Relaxed structures from a DFT study of Ir on Ba's site in BaTiO3 (P4mm)

They can include metastable forms and reference structures, such as a clean host or a free molecule. Learned potentials proposed many of the starting structures, and made any amorphous part.

A periodic cell (Ba11IrO36Ti12, charge +1), relaxed in r2SCAN with forces of up to 0.14 eV/Å left:
60
Lattice="-3.972 -7.944 -4.1134 3.972 -7.944 4.1134 -7.944 3.972 4.1134" pbc="T T T"
Ti -5.873 -6.025 -2.188
Ti -2.11 -9.856 -2.111
O -2.015 -11.883 -2.042
O -1.961 -7.91 -1.958
O -7.978 -5.884 -1.982
O -3.965 -5.925 -1.984
O -2.01 -3.958 -1.998
O -5.979 -7.885 -1.936
O -3.946 -9.91 -1.829
Ba -0.043 -11.909 -0.037
Ba -3.999 -7.927 0.016
Ba -8.015 -3.973 -0.027
Ba -3.976 -3.976 0
Ba -0.009 -4.033 -0.01
O -1.989 -13.862 0.119
O -5.978 -9.943 0.142
O -1.967 -9.907 0.12
O -1.986 -5.958 0.136
O -5.951 -5.925 0.124
O -5.957 -1.973 0.102
O -1.653 -1.807 0.107
Ti -6.024 -5.945 1.95
Ti -10.015 -2.037 1.903
Ti -6.017 -2.012 1.937
Ti -2.068 -9.973 1.982
Ti -6.082 -9.89 2.01
Ti -2.026 -6.002 1.972
O -7.972 -5.942 2.03
O -3.865 -1.983 2.019
Ti -1.953 -1.975 2.016
O -1.948 -11.865 2.121
O -3.98 -9.98 2.108
O 0.058 -9.859 2.145
O -7.929 -9.773 2.074
O -5.939 -7.919 2.117
O -1.994 -7.922 2.133
O 0.087 -6.036 2.102
O -3.946 -5.926 2.123
O -5.953 -3.945 2.101
O -1.916 -3.922 2.076
O -7.912 -1.964 2.082
O -5.901 0.011 2.116
Ba -3.99 -7.955 4.067
Ba 0.092 -7.957 4.082
Ba -7.968 -3.956 4.082
Ba -3.977 -3.962 4.062
Ba 0.008 -3.974 4.092
Ba -3.988 0.012 4.091
O -5.966 -9.899 4.206
O -6.003 -5.931 4.205
O -1.937 -5.939 4.207
O -5.923 -2.018 4.242
O -6.267 2.156 4.202
Ti -6.05 -6.029 6.033
Ti -1.887 -6.033 6.033
O -3.96 -6.073 6.127
Ti -5.949 -1.941 6.098
O -5.616 -4.001 6.381
O -2.306 -4.004 6.369
Ir -3.968 -4.707 7.504

A periodic cell (Ba11IrO36Ti12, charge +3), relaxed in r2SCAN with forces of up to 0.19 eV/Å left:
60
Lattice="-3.972 -7.944 -4.1134 3.972 -7.944 4.1134 -7.944 3.972 4.1134" pbc="T T T"
Ti -5.877 -6.02 -2.181
Ti -2.125 -9.741 -2.094
O -7.984 -5.92 -1.953
O -3.961 -5.902 -2.007
O -1.958 -3.941 -1.971
O -5.961 -7.89 -1.904
O -1.966 -7.905 -1.901
O -3.936 -9.927 -1.778
Ba -0.06 -11.968 -0.039
Ba -4 -7.893 0.029
Ba -7.989 -3.966 -0.028
Ba -3.992 -3.983 0.006
O -2.064 -13.883 0.141
O -1.956 -9.917 0.11
O -5.96 -5.943 0.139
O -1.982 -5.946 0.122
O -5.974 -1.97 0.105
O -1.445 -1.591 0.075
O -6.059 -9.945 0.166
Ti -1.992 -9.966 1.95
Ti -2.046 -5.994 1.948
Ti -9.999 -1.994 1.94
Ti -6.02 -1.993 1.93
Ti -5.914 -9.895 2.014
O -8.007 -5.925 1.999
Ti -6.074 -5.904 1.952
Ti 1.915 -5.906 2.001
O -1.918 -3.893 2.021
O -3.835 -1.958 1.968
Ti -1.924 -1.913 2.008
O -1.983 -11.86 2.118
O -4.041 -9.973 2.085
O 0.035 -9.909 2.132
O -9.864 -7.996 2.056
O -6.095 -8.032 2.119
O -1.988 -7.945 2.107
O -3.952 -5.967 2.113
O 0.08 -6.03 2.079
O -5.954 -3.973 2.095
O -7.882 -1.972 2.131
O -5.95 0.023 2.126
O -7.941 -10.442 2.588
Ba -3.956 -3.966 3.98
Ba 0.079 -7.98 4.074
Ba -3.974 -7.948 4.055
Ba 0.006 -3.973 4.085
Ba -7.951 -3.936 4.089
Ba -7.939 -0.008 4.108
Ba -3.989 0.012 4.076
O -6.02 -5.987 4.164
O -1.923 -5.961 4.176
O -6.469 2.382 4.186
O -5.883 -9.903 4.267
O -5.835 -2.032 4.279
Ti -6.069 -6.058 5.972
Ti -1.855 -6.047 5.986
O -3.97 -5.932 6.157
O -5.74 -4.073 6.294
O -2.195 -4.057 6.292
Ir -3.975 -4.394 7.323

A periodic cell (Ba11IrO36Ti12, charge -1), relaxed in r2SCAN with forces of up to 0.28 eV/Å left:
60
Lattice="-3.972 -7.944 -4.1134 3.972 -7.944 4.1134 -7.944 3.972 4.1134" pbc="T T T"
Ti -5.956 -6.016 -2.191
O -2.013 -11.916 -1.98
O -3.969 -9.956 -1.976
O -5.958 -7.953 -1.98
O -1.945 -7.948 -1.974
O -7.909 -5.996 -1.984
O -3.957 -5.926 -1.977
O -1.977 -3.949 -2
Ba -0.032 -11.907 0.026
Ba -4.007 -7.971 -0.031
Ba -7.928 -3.993 0.031
Ba -3.998 -3.987 -0.032
O -2.051 -13.839 0.126
O -1.995 -9.918 0.135
O -9.872 -6.019 0.128
O -5.969 -5.988 0.122
O -1.972 -5.982 0.088
O -5.964 -1.959 0.091
O -2.016 -2.025 0.08
O -5.998 -9.969 0.211
Ti -2.007 -5.987 1.917
Ti -10.01 -5.915 1.922
Ti -10.015 -2.061 1.919
Ti -6.007 -1.976 1.934
Ti -1.952 -1.931 1.865
Ti 1.932 -9.975 2.013
Ti -2.06 -9.948 1.98
Ti -6.026 -6.026 1.961
Ti 1.931 -5.909 2.019
O -1.976 -11.893 2.132
Ti -6.026 -9.994 2.063
O -3.942 -9.897 2.126
O 0.042 -9.901 2.115
O -5.962 -7.922 2.142
O -1.957 -7.923 2.124
O -7.932 -5.968 2.13
O -3.943 -5.994 2.059
O 0.016 -5.979 2.112
O -5.978 -3.952 2.065
O -1.942 -3.986 2.061
O -7.917 -1.975 2.111
O -3.95 -1.952 2.055
O -5.954 0 2.123
O -5.774 -11.937 2.282
O -7.973 -9.817 2.28
O 2.026 -7.93 2.269
Ba -3.974 -3.965 3.753
Ba -3.982 -7.916 4.105
Ba 0.007 -7.934 4.108
Ba -7.931 -3.983 4.095
Ba -0.043 -3.96 4.104
Ba -7.954 0.001 4.1
Ba -3.975 -0.044 4.098
O -5.904 -9.879 4.23
O -5.92 -5.921 4.26
O -2.004 -5.923 4.294
O -5.931 -2.009 4.279
Ti -1.975 -5.965 6.142
O -3.948 -5.976 6.376
Ir -3.861 -3.919 6.549

A periodic cell (Ba11IrO36Ti12, atomic moments summing to 0.9 μB), relaxed in r2SCAN with forces of up to 0.14 eV/Å left:
60
Lattice="-3.972 -7.944 -4.1134 3.972 -7.944 4.1134 -7.944 3.972 4.1134" pbc="T T T"
Ti -5.939 -6.019 -2.201
O -2.021 -11.905 -1.983
O -3.975 -9.951 -1.979
O -5.973 -7.948 -1.988
O -1.941 -7.944 -1.981
O -7.93 -5.982 -1.984
O -3.959 -5.931 -1.987
O -1.967 -3.956 -2.01
Ba -0.047 -11.894 0.031
Ba -4.009 -7.97 -0.037
Ba -7.941 -3.999 0.002
Ba -4.004 -3.994 -0.044
O -2.061 -13.841 0.121
O -2.002 -9.914 0.137
O -9.87 -6.02 0.125
O -5.967 -5.986 0.127
O -1.976 -5.982 0.085
O -5.958 -1.968 0.092
O -2.022 -2.028 0.065
O -6.015 -9.966 0.242
Ti -1.964 -1.938 1.85
Ti -2.018 -5.989 1.914
Ti -10.024 -5.902 1.915
Ti -10.014 -2.071 1.917
Ti -6.008 -2.009 1.927
Ti 1.931 -10.02 2.002
Ti -2.061 -9.948 1.976
Ti -6.032 -6.013 1.958
Ti 1.917 -5.854 2.011
O -1.977 -11.894 2.126
Ti -6.012 -9.928 2.072
O -3.957 -9.905 2.134
O 0.053 -9.891 2.108
O -1.963 -7.93 2.122
O -7.927 -5.965 2.128
O -3.939 -5.984 2.061
O 0.025 -5.986 2.112
O -5.969 -3.957 2.067
O -1.943 -3.984 2.061
O -7.908 -1.981 2.107
O -3.947 -1.965 2.054
O -5.945 -0.001 2.121
O -5.946 -7.926 2.151
O -5.879 -11.936 2.26
O -7.973 -9.799 2.311
O 2.13 -7.924 2.251
Ba -3.964 -3.971 3.77
Ba -3.967 -7.922 4.103
Ba 0.018 -7.944 4.084
Ba -7.937 -3.982 4.1
Ba -0.054 -3.954 4.113
Ba -7.963 0.002 4.091
Ba -3.963 -0.044 4.096
O -5.903 -9.886 4.228
O -5.912 -5.923 4.262
O -2.001 -5.937 4.294
O -5.922 -2.001 4.283
Ti -1.937 -6.047 6.129
O -3.933 -5.949 6.393
Ir -3.867 -3.9 6.683

A periodic cell (Ba11IrO36Ti12, charge +2, atomic moments summing to 0.9 μB), relaxed in r2SCAN with forces of up to 0.21 eV/Å left:
60
Lattice="-3.972 -7.944 -4.1134 3.972 -7.944 4.1134 -7.944 3.972 4.1134" pbc="T T T"
Ti -5.865 -6.029 -2.182
O -2.021 -11.872 -2.05
Ti -2.133 -9.853 -2.038
O -1.955 -7.911 -1.954
O -8.004 -5.871 -1.977
O -3.959 -5.924 -1.989
O -1.999 -3.96 -2.016
O -5.988 -7.872 -1.928
O -3.944 -9.896 -1.782
Ba -0.053 -11.915 -0.036
Ba -4.001 -7.908 0.028
Ba -0.027 -7.925 -0.026
Ba -0.011 -4.058 -0.006
Ba -8.031 -3.98 -0.03
Ba -3.971 -3.979 -0.001
O -1.987 -13.866 0.121
O -5.99 -9.946 0.117
O -1.958 -9.909 0.105
O -1.979 -5.956 0.13
O -5.955 -5.918 0.117
O -5.958 -1.981 0.084
O -1.543 -1.768 0.134
Ti -6.049 -5.93 1.939
Ti -10.018 -2.057 1.898
Ti -6.024 -2.027 1.917
Ti -2.078 -9.981 1.987
Ti -6.088 -9.848 2.008
Ti -2.034 -6.022 1.967
O -7.959 -5.944 2.027
O -3.861 -1.98 2.006
O -1.942 -11.857 2.116
O -3.984 -9.99 2.095
O 0.087 -9.85 2.148
O -7.926 -9.754 2.072
O -5.934 -7.928 2.106
O -1.987 -7.928 2.125
O 0.103 -6.046 2.107
O -3.928 -5.925 2.116
O -5.952 -3.947 2.092
O -1.905 -3.901 2.071
O -7.906 -1.969 2.069
Ti -1.963 -1.99 2.083
O -5.908 0.011 2.101
Ba -3.98 -3.964 4.033
Ba -3.984 -7.968 4.051
Ba 0.113 -7.974 4.081
Ba 0.009 -3.988 4.104
Ba -4.003 0.023 4.087
O -5.972 -9.908 4.196
O -5.991 -5.937 4.19
O -1.943 -5.944 4.196
O -5.918 -2.028 4.248
O -6.375 2.193 4.231
Ti -6.047 -6.075 5.999
Ti -1.884 -6.071 6.001
Ti -5.952 -1.912 6.1
O -3.962 -6.07 6.16
O -5.527 -3.995 6.407
O -2.391 -4.01 6.397
Ir -3.972 -4.686 7.505

A periodic cell (Ba11IrO36Ti12, charge +5), relaxed in r2SCAN with forces of up to 0.22 eV/Å left:
60
Lattice="-3.972 -7.944 -4.1134 3.972 -7.944 4.1134 -7.944 3.972 4.1134" pbc="T T T"
Ti -2.12 -6.041 -2.183
O -2.029 -11.887 -2.038
O -5.986 -7.85 -1.995
O -1.997 -7.895 -1.969
O -2.009 -3.905 -2.011
Ti -2.172 -9.891 -1.865
O -3.985 -5.876 -1.892
O -3.986 -9.899 -1.832
Ti -5.919 -5.906 -1.706
Ba -0.099 -11.943 0.016
O -2.001 -9.923 0.029
Ba -0.098 -7.901 0.009
Ba -8.113 -3.952 0.005
Ba -0.069 -4.015 0.004
O -5.994 -2.006 0.028
O -1.553 -1.733 -0.005
O -0.253 -15.117 0.143
O -6.009 -9.892 0.063
Ba -3.994 -7.89 0.085
O -5.994 -5.897 0.088
Ba -3.951 -3.906 0.059
O -1.98 -5.946 0.155
Ti 1.819 -10.026 1.897
Ti -6.09 -1.998 1.918
O -2.009 -11.999 2.004
O -7.967 -9.755 2.025
O -7.963 -5.928 2.027
Ti -2.089 -5.875 1.993
O -7.94 -1.961 2.046
O -3.873 -1.949 2.004
O -4.001 -13.848 2.081
O -4.014 -9.995 2.096
Ti -2.122 -9.87 2.093
O 0.017 -9.887 2.118
Ti -6.11 -9.774 2.055
O -2.02 -8.011 2.114
O -5.971 -7.924 2.096
Ti -6.116 -5.867 2.138
O -3.952 -5.918 2.118
O -5.988 -3.951 2.084
O -1.938 -3.943 2.079
O -5.973 0.037 2.084
O 0.181 -6.038 2.183
Ti -2.001 -1.867 2.212
Ba -3.981 -3.934 4.037
Ba 0.085 -7.968 4.088
Ba -4.023 -7.925 4.082
O -6.056 -5.934 4.122
Ba -0.051 -3.948 4.127
O -5.969 -1.991 4.095
Ba -4.054 0.06 4.113
O -6.475 2.235 4.12
O -6.02 -9.861 4.181
O -1.957 -5.936 4.174
Ti -5.956 -1.926 5.886
Ti -1.882 -6.047 5.975
O -4.018 -5.957 6.11
O -5.637 -3.968 6.341
O -2.375 -4.029 6.399
Ir -3.983 -4.654 7.522

A periodic cell (Ba11IrO36Ti12, charge +5, atomic moments summing to 1.8 μB), relaxed in r2SCAN with forces of up to 0.13 eV/Å left:
60
Lattice="-3.972 -7.944 -4.1134 3.972 -7.944 4.1134 -7.944 3.972 4.1134" pbc="T T T"
O -1.984 -7.9 -1.958
O -2.011 -3.924 -2.019
O -6.021 -7.858 -1.929
O -3.989 -5.893 -1.898
O -3.994 -9.906 -1.8
Ti -2.164 -9.876 -1.838
Ti -5.916 -5.915 -1.709
Ba -0.102 -11.964 0.014
O -1.987 -9.926 0.034
Ba -0.086 -7.904 0.01
Ba -8.118 -3.955 0
Ba -0.075 -4.017 -0.008
O -5.986 -2.014 0.023
O -0.351 -15.047 0.134
O -6.014 -9.903 0.075
Ba -3.991 -7.887 0.096
O -5.99 -5.884 0.087
O -1.969 -5.949 0.146
Ba -3.942 -3.909 0.052
O -1.529 -1.713 0.055
Ti -10.055 -2.069 1.912
Ti -6.081 -2.012 1.917
O -2.003 -12.006 1.999
O -7.969 -9.733 2.023
O -7.967 -5.933 2.022
Ti -2.08 -5.873 1.977
O -7.93 -1.963 2.048
O -3.881 -1.96 2.009
O -4.033 -13.832 2.097
O -4 -9.998 2.089
Ti -2.114 -9.876 2.104
O 0.046 -9.883 2.128
Ti -6.115 -9.794 2.064
O -2.007 -8.021 2.112
O -5.97 -7.918 2.092
Ti -6.116 -5.886 2.114
O -3.945 -5.922 2.11
O -5.99 -3.956 2.083
O -1.933 -3.955 2.074
O 1.934 -3.936 2.058
O -5.97 0.042 2.073
O 0.192 -6.049 2.184
Ti -2.002 -1.848 2.236
Ba -3.982 -3.939 4.016
Ba 0.108 -7.972 4.091
Ba -4.013 -7.935 4.068
O -6.052 -5.949 4.112
Ba -0.042 -3.954 4.128
O -5.966 -1.986 4.095
Ba -4.054 0.067 4.108
O -5.977 -9.848 4.182
O -1.947 -5.945 4.15
O -6.579 2.311 4.206
Ti -1.908 -6.056 5.931
Ti -5.949 -1.909 5.887
Ti -6.102 -6.08 5.972
O -4.006 -5.984 6.108
O -5.585 -3.978 6.312
O -2.425 -3.982 6.382
Ir -4.017 -4.645 7.526

A periodic cell (Ba11IrO36Ti12, charge +4, atomic moments summing to 0.9 μB), relaxed in r2SCAN with forces of up to 0.16 eV/Å left:
60
Lattice="-3.972 -7.944 -4.1134 3.972 -7.944 4.1134 -7.944 3.972 4.1134" pbc="T T T"
O -1.987 -7.911 -1.954
O -2.012 -3.917 -1.999
Ti -2.172 -9.859 -1.895
O -6.018 -7.868 -1.92
O -3.994 -5.887 -1.887
O -3.993 -9.898 -1.821
Ti -5.911 -5.9 -1.709
Ba -0.087 -11.969 0.001
O -1.995 -9.925 0.035
Ba -0.085 -7.905 0.003
Ba -8.113 -3.95 0.004
Ba -0.066 -4 -0.008
O -5.982 -2.01 0.036
O -0.416 -15.056 0.125
O -5.995 -9.909 0.11
Ba -3.995 -7.89 0.089
O -5.99 -5.878 0.085
Ba -3.946 -3.913 0.056
O -1.632 -1.746 0.068
O -1.971 -5.953 0.158
Ti 1.835 -10.025 1.905
Ti -10.049 -2.049 1.919
Ti -6.08 -2.028 1.915
O -2 -12.002 1.995
Ti -6.111 -9.838 1.994
O -7.973 -9.747 2.006
O -7.962 -5.934 2.028
Ti -2.072 -5.863 1.99
O -3.874 -1.957 2.006
O -4.002 -13.84 2.083
O -3.996 -9.995 2.093
Ti -2.111 -9.875 2.06
O 0.025 -9.893 2.118
O -2.01 -8.02 2.115
O -5.969 -7.902 2.098
Ti -6.103 -5.924 2.138
O -3.953 -5.924 2.118
O -1.933 -3.97 2.078
O 1.935 -3.955 2.072
O -5.981 -3.945 2.091
O -7.935 -1.962 2.06
Ti -1.992 -1.814 2.092
O -5.965 0.049 2.087
O 0.17 -6.045 2.181
Ba -3.97 -3.94 4.027
Ba 0.071 -7.958 4.08
Ba -4.012 -7.937 4.081
O -6.051 -5.946 4.129
Ba -0.052 -3.946 4.112
O -5.966 -1.987 4.101
Ba -4.045 0.058 4.106
O -6.462 2.262 4.146
O -5.98 -9.841 4.224
O -1.957 -5.935 4.183
Ti -5.954 -1.924 5.891
Ti -1.898 -6.042 5.989
O -4.011 -5.958 6.122
O -5.653 -3.995 6.315
O -2.358 -3.965 6.392
Ir -3.995 -4.628 7.535

A periodic cell (Ba11IrO36Ti12, charge +4, atomic moments summing to 2.7 μB), relaxed in r2SCAN:
60
Lattice="-3.972 -7.944 -4.1134 3.972 -7.944 4.1134 -7.944 3.972 4.1134" pbc="T T T"
Ti -2.119 -6.025 -2.189
O -2.02 -3.937 -2.012
Ti -2.182 -9.843 -1.907
O -6.025 -7.865 -1.898
O -1.983 -7.902 -1.933
O -3.998 -9.897 -1.796
O -3.981 -5.856 -1.804
Ti -5.893 -5.901 -1.709
Ba -0.099 -11.965 0.003
O -1.991 -9.925 0.037
Ba -0.078 -7.91 0.011
Ba -8.143 -3.956 -0.007
Ba -0.059 -3.993 -0.018
O -5.979 -2.027 0.024
O -6.005 -9.908 0.114
Ba -3.985 -7.887 0.101
O -6.002 -5.872 0.087
Ba -3.937 -3.904 0.059
O -1.59 -1.717 0.063
O -1.946 -5.954 0.163
O -0.44 -15.06 0.252
Ti -6.087 -2.029 1.908
O -2.001 -12.006 1.985
Ti -6.127 -9.812 1.999
O -7.98 -9.711 2.018
O -7.964 -5.931 2.026
Ti -2.062 -5.866 1.987
O -3.857 -1.965 2.005
O -4.04 -13.827 2.103
O -4 -10.005 2.091
Ti -2.109 -9.883 2.057
O 0.067 -9.882 2.119
O -2.001 -8.029 2.116
O -5.968 -7.897 2.091
Ti -6.111 -5.912 2.115
O -3.941 -5.923 2.107
O -5.982 -3.952 2.088
O -1.92 -3.968 2.076
O 1.925 -3.939 2.054
O -7.93 -1.963 2.051
Ti -1.988 -1.811 2.119
O -5.93 0.011 2.06
O 0.186 -6.053 2.192
Ba -3.972 -3.944 4
Ba -4.01 -7.953 4.059
Ba 0.088 -7.96 4.078
O -6.043 -5.955 4.114
Ba -0.048 -3.955 4.12
O -5.963 -1.985 4.095
Ba -4.054 0.068 4.096
O -5.994 -9.846 4.224
O -1.953 -5.944 4.172
O -6.51 2.295 4.186
Ti -5.951 -1.895 5.886
Ti -6.066 -6.091 5.982
Ti -1.937 -6.086 5.97
O -3.987 -6.064 6.099
O -5.572 -3.961 6.299
O -2.473 -3.942 6.38
Ir -4.04 -4.606 7.482

A periodic cell (Ba11IrO36Ti12, charge +5), relaxed in r2SCAN with forces of up to 0.23 eV/Å left:
60
Lattice="-3.972 -7.944 -4.1134 3.972 -7.944 4.1134 -7.944 3.972 4.1134" pbc="T T T"
Ti -5.93 -5.857 -2.268
O -3.947 -5.929 -2.052
O -1.946 -7.945 -2.002
Ti -1.946 -9.929 -1.834
Ba -4.008 -7.967 -0.068
O -2.013 -13.736 0.048
O -2.033 -9.963 -0.041
O -5.957 -6.027 0.037
O -11.028 -3.991 -0.008
Ba -7.97 -4.015 -0.025
Ba -3.991 -4.018 -0.033
O -1.962 -2.13 0.006
O -5.971 -2.001 0.007
Ir -0.646 -0.753 -0.003
O -1.986 -6.003 0.064
O -1.708 -0.084 1.545
O 0.078 -1.887 1.618
Ti -5.908 -6.047 1.875
Ti -2.022 -6.045 1.893
Ti -10.041 -2.082 1.911
O -5.902 -11.911 2.007
O -7.885 -9.886 2.039
O -1.982 -7.983 2.046
O -8.048 -5.972 1.96
O -3.965 -5.981 2.041
Ti 1.942 -5.876 2.024
O -5.942 -3.962 2.049
Ti -6.056 -2.095 1.96
O -7.896 -2.022 2.041
O -3.918 -1.971 2.045
O -9.892 -0.044 2.036
O -1.969 -11.922 2.073
O -3.92 -9.936 2.055
Ti -2.088 -9.926 2.148
O 0.059 -9.916 2.069
O -5.95 -7.92 2.066
O 0.048 -6.051 2.101
O -1.951 -4.017 2.098
O -3.98 1.938 2.096
Ti -6.075 -10.017 2.152
Ti -2.095 -2.162 2.173
O -5.983 0.057 2.152
O 2.28 -7.985 2.591
O -1.949 -1.947 4.003
O -5.917 -9.901 4.107
Ba -7.92 -7.955 4.063
Ba -4.009 -7.972 4.067
Ba -0.035 -7.975 4.086
Ba -7.921 -4.001 4.093
Ba -0.046 -3.984 4.106
Ba -7.953 -0.141 4.073
Ba -3.978 -0.066 4.094
O -2.048 -6.015 4.178
O -5.907 -5.923 4.246
Ba -4.017 -4.006 4.152
O -5.945 -2.1 4.277
Ti -1.937 -6.022 5.948
Ti -6.051 -6.133 6.048
O -6.001 0.026 6.107
O -3.919 -5.845 6.597

A periodic cell (Ba11IrO36Ti12, charge +3), relaxed in r2SCAN with forces of up to 0.30 eV/Å left:
60
Lattice="-3.972 -7.944 -4.1134 3.972 -7.944 4.1134 -7.944 3.972 4.1134" pbc="T T T"
Ti -5.887 -5.846 -2.273
Ti -1.973 -9.804 -1.978
O -7.903 -5.976 -1.995
O -3.933 -5.85 -2.041
O -1.96 -7.85 -1.927
O -5.944 -9.797 -0.085
Ba -3.997 -7.901 -0.07
Ba -7.96 -3.97 -0.059
O -2.026 -9.891 -0.044
Ba -7.958 -7.93 0.006
O -5.928 -5.968 0.04
Ba -3.972 -3.957 -0.038
O -1.924 -2.119 0.033
O -5.952 -1.94 0.036
Ir -0.419 -0.913 0.015
O -2 -13.676 0.052
O -1.974 -5.919 0.127
O -10.416 -5.422 0.06
O -1.605 -0.052 1.52
Ti -5.879 -5.972 1.885
Ti -1.982 -5.973 1.938
Ti -10.013 -2.024 1.868
Ti -6.02 -2.02 1.897
O -0.027 -1.934 1.869
O -5.895 -11.808 1.964
Ti -2.062 -9.869 2.008
O -8.055 -5.895 1.953
O -5.936 -3.91 2.049
O -7.902 -1.957 2.037
O -1.949 -11.861 2.069
Ti -6.062 -9.991 2.141
O -3.911 -9.868 2.055
O -7.883 -9.821 2.056
O 0.052 -9.842 2.072
O -1.976 -7.927 2.065
O -5.951 -7.834 2.101
O 0.046 -6.01 2.136
O -3.966 -5.919 2.074
O -1.978 -3.967 2.149
O -3.933 -1.906 2.058
Ti -2.076 -2.08 2.18
O -5.948 0.072 2.178
O 2.4 -8.009 2.686
Ba -7.923 -7.866 4.049
O -5.943 -9.927 4.109
Ba -3.982 -7.913 4.069
Ba 0.033 -7.925 4.104
Ba -7.925 -3.93 4.072
Ba -0.03 -3.93 4.103
Ba -7.916 -0.105 4.089
Ba -3.999 -3.957 4.17
O -2.035 -5.969 4.268
O -5.926 -5.845 4.255
O -5.935 -2.078 4.342
O -5.929 -7.932 6.137
Ti -6.028 -6.052 6.071
Ti -1.952 -5.977 6.07
O -5.969 0.05 6.123
Ti -5.941 -1.86 6.176
O -3.962 -5.884 6.422

A periodic cell (Ba11IrO36Ti12, charge +3, atomic moments summing to 1.8 μB), relaxed in r2SCAN with forces of up to 0.14 eV/Å left:
60
Lattice="-3.972 -7.944 -4.1134 3.972 -7.944 4.1134 -7.944 3.972 4.1134" pbc="T T T"
O -1.953 -12.012 -1.967
O -1.945 -7.98 -2.011
Ti -5.768 -6.031 -2.019
O -1.941 -3.937 -1.976
O -3.932 -9.998 -1.925
O -3.912 -5.963 -1.877
O -5.951 -7.991 -1.78
Ba -0.054 -3.908 -0.052
Ba -3.941 -7.995 0.031
Ba -7.971 -4.032 -0.022
Ba -3.983 -3.975 0.004
O -1.973 -9.978 0.144
O -9.92 -6.083 0.13
O -5.94 -5.984 0.069
O -1.956 -5.997 0.111
O -5.968 -2.037 0.086
O -1.665 -1.56 0.062
O -5.961 -10.077 0.198
Ti -10.021 -5.914 1.914
Ti -2.044 -5.898 1.918
Ti -9.95 -2.105 1.918
Ti -6.036 -2.019 1.922
O -1.964 -12.101 1.998
Ti -5.905 -9.95 2.028
Ti -1.988 -9.92 1.965
Ti -6.03 -5.967 1.95
O -1.97 -3.99 2
O -3.875 -1.969 1.993
Ti -1.93 -1.85 1.954
O -4.012 -10.072 2.134
O -0.004 -9.994 2.126
O -6.014 -8.051 2.087
O -1.994 -8.043 2.121
O 1.892 -7.962 2.066
O -7.902 -6 2.088
O -3.958 -6.007 2.082
O 0.014 -5.995 2.131
O -5.953 -3.996 2.08
O -7.928 -2.012 2.078
O -6.043 0.031 2.072
O -6.291 -11.948 2.551
Ba -3.956 -3.967 3.946
Ba -7.984 -8.047 4.056
Ba -3.965 -7.956 4.062
Ba -0.032 -7.943 4.113
Ba -7.985 -4.004 4.055
Ba 0.008 -4.002 4.085
O -5.985 -1.969 4.132
Ba -3.974 -0.039 4.091
O 2.451 -6.541 4.235
O -5.975 -6.012 4.174
O -5.961 -9.876 4.254
O -2.034 -5.877 4.301
Ti -6.097 -1.898 5.93
Ti -6.091 -6.106 5.982
Ti -1.906 -6.01 6.134
O -0.039 -5.968 6.17
O -4.073 -2.293 6.243
O -4.079 -5.654 6.283
Ir -4.468 -3.97 7.282

A periodic cell (Ba11IrO36Ti12, charge -1), relaxed in r2SCAN with forces of up to 0.28 eV/Å left:
60
Lattice="-3.972 -7.944 -4.1134 3.972 -7.944 4.1134 -7.944 3.972 4.1134" pbc="T T T"
Ti -5.915 -6.025 -2.187
O -1.999 -11.922 -1.969
O -3.963 -9.956 -1.969
O -5.966 -7.954 -1.969
O -1.93 -7.956 -1.964
O -7.94 -5.987 -1.981
O -3.962 -5.94 -1.973
O -1.981 -3.972 -1.985
Ba -0.004 -11.91 0.033
Ba -3.977 -7.971 -0.031
Ba -7.94 -3.994 0.017
Ba -3.978 -3.99 -0.033
Ba 0.011 -3.992 0.01
O -2.038 -13.857 0.13
O -1.988 -9.928 0.143
O -9.866 -6.027 0.135
O -5.963 -5.993 0.118
O -1.962 -5.99 0.097
O -5.967 -1.973 0.105
O -2.009 -2.025 0.084
O -5.984 -9.968 0.215
Ti -6.003 -6.003 1.949
Ti -1.971 -5.994 1.924
Ti -9.993 -5.928 1.931
Ti -9.982 -2.048 1.929
Ti -5.994 -1.978 1.94
Ti -1.936 -1.941 1.869
Ti -1.992 -9.96 1.983
O -1.986 -11.913 2.135
Ti -5.955 -9.947 2.054
O -3.965 -9.919 2.135
O 0.002 -9.937 2.126
O -5.943 -7.942 2.145
O -1.965 -7.939 2.131
O -7.913 -5.98 2.136
O -3.943 -6 2.064
O 0.003 -5.971 2.123
O -5.97 -3.977 2.069
O -1.937 -3.979 2.062
O -7.908 -1.989 2.126
O -3.949 -1.957 2.06
O -5.949 -0.016 2.135
O -5.867 -11.928 2.294
O -7.943 -9.841 2.295
O 1.925 -7.948 2.277
Ba -3.949 -3.97 3.755
Ba -3.966 -7.918 4.109
Ba -0.002 -7.939 4.127
Ba -7.915 -3.992 4.106
Ba -0.019 -3.97 4.111
Ba -3.965 -0.046 4.11
O -5.892 -9.884 4.246
O -5.907 -5.925 4.286
O -2.006 -5.927 4.306
O -5.908 -2.028 4.298
Ti -5.95 -5.981 6.148
Ti -1.951 -5.971 6.154
Ti -5.955 -1.975 6.156
O -3.958 -6.03 6.393
Ir -3.96 -3.962 6.553
